DFT results

Co2CaSiSb in I4mm, biaxial ε_∥ = -1.2%, (001) plane by r2SCAN meta-GGA -> lattice parameter a 3.927 Å, c-axis lattice parameter 10.92 Å, ρ 6.071 g/cm3, mean nearest-neighbour (NN) spacing 2.449 Å, minimum first-shell distance around Sb 2.480 Å, longest Sb–neighbour distance in the first coordination sphere 2.480 Å
InSc2N3 in P-3m1, pressurized to 8 GPa by r2SCAN meta-GGA -> lattice parameter a 3.202 Å, c-axis lattice parameter 7.739 Å, ρ 5.964 g/cm3, mean nearest-neighbour (NN) spacing 2.239 Å, minimum first-shell distance around N 2.223 Å, longest N–neighbour distance in the first coordination sphere 2.290 Å
BiCu2In in Pmmn by r2SCAN meta-GGA -> lattice parameter a 4.312 Å, cell length b 5.092 Å, c-axis lattice parameter 7.221 Å, ρ 9.446 g/cm3, mean nearest-neighbour (NN) spacing 2.614 Å
AlLaSi2 in P-3m1 by r2SCAN meta-GGA -> lattice parameter a 4.171 Å, c-axis lattice parameter 11.54 Å, ρ 4.242 g/cm3, mean nearest-neighbour (NN) spacing 2.644 Å [measured: a = 4.196, c = 11.437 Å (diffraction)]
AlZn2MgCa in I-4m2, biaxial ε_∥ = -0.75%, (001) plane by r2SCAN meta-GGA -> lattice parameter a 4.251 Å, c-axis lattice parameter 11.30 Å, ρ 3.612 g/cm3, mean nearest-neighbour (NN) spacing 2.693 Å, minimum first-shell distance around Zn 2.449 Å, longest Zn–neighbour distance in the first coordination sphere 2.661 Å
Hf3S2Se2Te2 in P3m1, -2.25% biaxial strain in the (0001) plane by r2SCAN+D3(BJ) -> lattice parameter a 3.690 Å, c-axis lattice parameter 19.19 Å, ρ 7.433 g/cm3, mean nearest-neighbour (NN) spacing 2.641 Å, minimum first-shell distance around S 2.517 Å, longest S–neighbour distance in the first coordination sphere 2.544 Å
NiCoB2 in Amm2, pressurized to 4 GPa by r2SCAN meta-GGA -> lattice parameter a 2.959 Å, cell length b 2.878 Å, c-axis lattice parameter 7.185 Å, ρ 7.556 g/cm3, mean nearest-neighbour (NN) spacing 1.922 Å, minimum first-shell distance around Co 2.063 Å
La2PdCuGe2 in P-6m2, +0.8% uniaxial strain along [1-100] by r2SCAN meta-GGA -> lattice parameter a 4.335 Å, c-axis lattice parameter 8.435 Å, ρ 7.215 g/cm3, mean nearest-neighbour (NN) spacing 2.746 Å, minimum first-shell distance around La 3.253 Å, longest La–neighbour distance in the first coordination sphere 3.286 Å
Al2Bi2BaO7 in R32, biaxial ε_∥ = -1.5%, (0001) plane by HSE06 hybrid DFT -> lattice parameter a 5.441 Å, c-axis lattice parameter 24.52 Å, ρ 5.716 g/cm3, mean nearest-neighbour (NN) spacing 1.884 Å, minimum first-shell distance around Bi 2.052 Å, longest Bi–neighbour distance in the first coordination sphere 2.052 Å
half-Heusler HfPdSn in F-43m by r2SCAN meta-GGA -> lattice parameter a 6.318 Å, ρ 10.63 g/cm3, mean nearest-neighbour (NN) spacing 2.736 Å, minimum first-shell distance around Pd 2.736 Å, longest Pd–neighbour distance in the first coordination sphere 2.736 Å [measured: a = 6.299 Å (diffraction)]
InAl3P3Bi in P3m1 by r2SCAN meta-GGA -> lattice parameter a 4.083 Å, c-axis lattice parameter 13.51 Å, ρ 4.237 g/cm3, mean nearest-neighbour (NN) spacing 2.447 Å, minimum first-shell distance around Bi 2.626 Å, longest Bi–neighbour distance in the first coordination sphere 2.723 Å
RuB2-type OsB2, biaxial ε_∥ = -1%, (001) plane by r2SCAN meta-GGA -> lattice parameter a 2.846 Å, cell length b 4.637 Å, c-axis lattice parameter 4.093 Å, ρ 13.03 g/cm3, mean nearest-neighbour (NN) spacing 1.917 Å, minimum first-shell distance around Os 2.169 Å [measured: OsB2 (orthorhombic OsB2 type, Pmmn): a = 4.673, b = 2.87, c = 4.079 Å (single crystal, 100 K, Pmmn setting, single-crystal XRD, on the paper's own axes); unstrained OsB2 (orthorhombic, Pmmn): density = 12.83 g/cm³ (theoretical density from lattice)]